First-principles data

According to DFT-LDA, a (100) slab of perovskite lanthanum lutetium oxide (thickness t = 5.9 Å) has an ionization energy of 5.53 eV.
According to optB86b-vdW, a C_i[0] center in tetragonal Zr2CN (P4/mmm) (periodic cell with 32 atoms) has a density of states within about 0.4 eV of the Fermi level of 0.260 states/eV per atom.
At the r2SCAN meta-GGA level, a Se_Te[0] center in trigonal PtSeTe (P3m1) (periodic cell with 27 atoms) shows a density of states within about 0.4 eV of the Fermi level of 0.279 states/eV per atom.
At the DFT (PBEsol) level, a (11-20) slab of hexagonal ordered Ta0.5Nb0.5C (P-6m2) (thickness t = 9.2 Å) shows a density of states within about 0.2 eV of the Fermi level of 0.552 states/eV per atom.
At the rVV10 level, Zr3PtS4Te4 (Pm) shows a density of states within about 0.4 eV of the Fermi level of 0.245 states/eV per atom.
According to DFT (PBEsol), a (110) slab of half-Heusler TiFeSb (thickness t = 4.2 Å) has a density of states within about 0.2 eV of the Fermi level of 0.852 states/eV per atom, a spin polarisation near the Fermi level of -53.26 % and a largest spin moment on one atom of 0.835 μB.
At the rVV10 level, a V_Mo[0] center (site 4 of 4) in trigonal ordered MoSSe0.5Te0.5 (P3m1) (periodic cell with 36 atoms) shows a calculated gap between filled and empty levels of 0.000 eV.
At the PBE+D3 level, the (010) surface of Hg3S2Se (Cm) (19.0 Å film) shows an ionization energy of 5.45 eV.
According to DFT-LDA, MgSc7 (P-6m2) (remark: doubtful) has a density of states within about 0.4 eV of the Fermi level of 1.655 states/eV per atom.
At the DFT (PBE) level, a Ge_P center in rhombohedral Al2NP (R3m) (25% Ge-doped) (remark: doubtful) shows a net spin moment of the cell of 0.162 μB and a largest spin moment on one atom of 0.036 μB.
According to DFT-LDA, a (110) slab of zinc-blende Si0.5Ge0.5 (H-passivated thin film, t = 3.9 Å) has an electron affinity of 2.82 eV.
At the DFT (PBEsol) level, a (0001) slab of beta-silicon nitride (P6_3/m) (thickness t = 5.9 Å) shows an ionization energy of 6.19 eV.
At the WC level, a (010) slab of monoclinic InGaAlP3 (Cm) (thickness t = 7.9 Å) shows a calculated smallest direct gap of 1.516 eV.
According to DFT (PBEsol), Zn substituting for Ga (site 3 of 4) in InGa2N3 (P3m1) (1 in 12) (remark: doubtful) has a substitution energy of 2.29 eV.
At the SevenNet-l3i5 (machine-learned potential) level, tetragonal TaWO4 (P-42_1m) (remark: doubtful: it relaxed to a cell whose proportions differ from the given one's by over 8%) shows an elastic constant C44 of 55.46 GPa, a highest zone-centre vibration of the computed cell of 774.5 cm⁻¹, a Poisson's ratio (Hill average) of 0.348, a longitudinal speed of sound in a polycrystal of 5.717 km/s, a transverse speed of sound in a polycrystal of 2.763 km/s and an elastic Debye temperature of 397.1 K.
According to PET-OMat-S (machine-learned potential), Ti3Mo4 (C2/m) has a volume of 15.9 Å³/atom.
According to PET-OMAD-S (machine-learned potential), a V_Nb[0] center (site 1 of 2) in distorted 1T-niobium ditelluride (27-atom simulation cell, Nb-rich chemical potentials) has a defect formation energy of 2.61 eV.
At the rev-vdW-DF2 level, a Sn_Sb center (site 2 of 2) in a sheet of GeSb2Se4 (1/8 substitution) (remark: doubtful) shows a work function of 5.65 eV.
According to r²SCAN+D3(BJ), a free-standing 2D crystal of monoclinic HfSn2S5Se (Cm) (1-layer) has a hole mass (harmonic mean over directions) of 0.384 m_e.
At the HSE06 hybrid DFT level, orthorhombic ScZnInO4 (Imma) shows a calculated widest gap near the Fermi level of 3.830 eV and a calculated gap between filled and empty levels of 3.830 eV.
In experiments on GeS (Pnma), the electron affinity is 4.11 eV (photoemission ionisation energy minus band gap). At the PBE0@PBE level, a free-standing 2D crystal of orthorhombic germanium monosulfide (Pnma) (3-layer-thick film) shows an electron affinity of 2.91 eV.
According to DFT (PBE), a (100) slab of monoclinic CoCu (C2/m) (thickness t = 16.5 Å) has a surface energy of 1.53 J/m2.
According to DFT (PBEsol), a (100) slab of monoclinic TeSe5 (C2) (thickness t = 5.3 Å) has an electron affinity of 5.37 eV.
According to DFT (PBE), a (010) slab of orthorhombic BaAl2Si2 (Pnma) (thickness t = 6.4 Å) has a surface energy of 0.80 J/m2.